Computed values

[HSE06@PBE] Ga8P3As5 (P2), -2.25% uniaxial strain along [100]: calculated electronic band gap = 1.72 eV
[GGA-PBE] NbIr3 (Pm-3m): DOS near EF (about ±0.2 eV) = 0.401 states/eV per atom, Fermi-surface average of vF = 5.965 10⁵ m/s, shear modulus (VRH average) = 203.5 GPa, Hill Young's modulus EH = 502.2 GPa, C11 = 518.8 GPa, C12 = 212.5 GPa
[mBJ] potassium tin arsenide K5SnAs3 (P21/c), biaxially strained by -0.5% in the (001) plane (remark: doubtful): reciprocal of the direction-averaged inverse hole effective mass = 1.078 mₑ
[LDA] cubic SrTiO3 (Pm-3m) (remark: doubtful): min. optical phonon freq. at Γ (imag. as negative) = 61.36 cm⁻¹
[r²SCAN] Ta2AsP (Imm2), -3% biaxial strain in the (001) plane: DOS near EF (about ±0.2 eV) = 0.117 states/eV per atom, energy relative to the unstrained structure = 36.76 meV atom⁻¹, average in-plane normal stress (+ tensile, − compressive) = -12.07 GPa
[optB88-vdW] ZnSn3O4 (P4mm): atomic volume = 18.2 Å³ per atom
[PET-OMat-S (machine-learned potential)] spinel MnCr2S4 (Fd-3m) (remark: not the ground state): atomic volume = 18.5 Å³ per atom; vs measured: volume 18.45 Å³/atom (diffraction)
[GGA-PBE] HfTe2, sheet, +3% biaxial strain in its plane: electron affinity (EA) = 4.72 eV
[PBE+D3(BJ)] 3R-MoSe2, biaxially strained by -0.75% in the (0001) plane: min. optical phonon freq. at Γ (imag. as negative) = 169.1 cm⁻¹
[GGA-PBE] SrCaO2 (R-3m): K0 = 95 GPa
[PBE+SOC] Au: DOS near EF (about ±0.2 eV) = 0.295 states/eV per atom, Fermi-surface average of vF = 13.03 10⁵ m/s
[GGA-PBE] ordered InGa0.5Al0.5O3 (P-6m2), biaxially strained by -3% in the (0001) plane: εs = 11.8
[GGA-PBE] Ti-Nb-Ru compound TiNbRu2 (P4/mmm): DOS near EF (about ±0.2 eV) = 0.965 states/eV per atom, Fermi-surface average of vF = 3.204 10⁵ m/s
[SevenNet-l3i5 (machine-learned potential)] Au2N3I (R-3m) (remark: doubtful: it relaxed to a cell whose proportions differ from the given one's by over 8%): atomic volume = 17.4 Å³ per atom
[GGA-PBE] antifluorite Na2Se, +2% [001] uniaxial strain: atomic volume = 26.9 Å³ per atom; vs measured: unstrained Na2Se (Fm-3m): volume 26.31 Å³/atom (diffraction)
[LDA] Bi2O2Te (I4/mmm): DOS near EF (about ±0.2 eV) = 0.044 states/eV per atom
[GGA-PBE] Al3C2F (P-4m2): formation energy = -0.29 eV/atom
[B3LYP] SnSiO4 (Cmmm), on the lattice of GeSiO4: calculated smallest direct gap = 6.327 eV
[HSE06@PBE] SrZnTe2 (P3m1), at 0.5 GPa: calculated electronic band gap = 1.39 eV
[HSE06@PBE] GeSb2SeTe3, sheet, +2% biaxial strain in its plane: calculated smallest direct gap = 1.161 eV
[PET-OMat-S (machine-learned potential)] CoAgCu2 (P2/m) (remark: without LO-TO splitting): maximum zone-center phonon frequency (no LO-TO splitting) = 252 cm⁻¹
[LDA] ordered Ge0.5Si2.5N4 (I-4), under uniaxial strain of +1.5% in the [110] direction, other dimensions fixed (remark: doubtful): electron band mass = 0.61 mₑ
[GGA-PBE] cesium cobalt chloride CsCoCl3 (P63/mmc), (0001)-layered antiferromagnetic order: net magnetization = 0.00 μB per atom
[GW (G0W0@PBE)] half-Heusler NbRuSb: calculated electronic band gap = 0.53 eV
[SevenNet-0 (machine-learned potential)] Ag-Ni compound Ag3Ni (Pm-3m): polycrystalline longitudinal sound velocity = 3.505 km/s, speed of sound (shear waves, polycrystal) = 1.517 km/s, Debye temperature from elastic wave velocities = 201.6 K
[optB88-vdW] ordered PbS0.75Se0.25 (R-3m), biaxially strained by -1% in the (0001) plane: atomic volume = 28.0 Å³ per atom
[GGA-PBE] tin silicide SnSi11 (Cm) (remark: doubtful): electron band mass = 0.27 mₑ
[PBE+D3(BJ)] B4N3Sb (P-6m2): formation energy = 1.22 eV/atom
[PBE+D3(BJ)] NbPBr (P-6m2), (0001) plane strained biaxially by -1.5%, remaining dimensions unchanged: DOS near EF (about ±0.4 eV) = 0.639 states/eV per atom, energy relative to the unstrained structure = 5.451 meV atom⁻¹, average in-plane normal stress (+ tensile, − compressive) = -2.908 GPa
[GGA-PBE] cadmium selenide CdSe, sheet: min. optical phonon freq. at Γ (imag. as negative) = 50.78 cm⁻¹
[GGA-PBE] YScSi2O7 (C2/c), C2 ordered phase, 33% dissimilar pairs (remark: doubtful): reciprocal of the direction-averaged inverse hole effective mass = 2.129 mₑ
[r²SCAN] CaMgGe (F-43m), -1% biaxial strain in the (111) plane: calculated smallest direct gap = 1.438 eV